Simulation summary

Cr1 N1 Ta1 (P31m, No. 157), C_N (site 2 of 2), 1 out of 9 by BEEF-vdW -> density of states within about 0.4 eV of the Fermi level 0.745 states/eV per atom
zinc blende ZnPo by r²SCAN -> volume 31.6 Å³/atom [experiment: volume = 31.39 Å³/atom (diffraction)]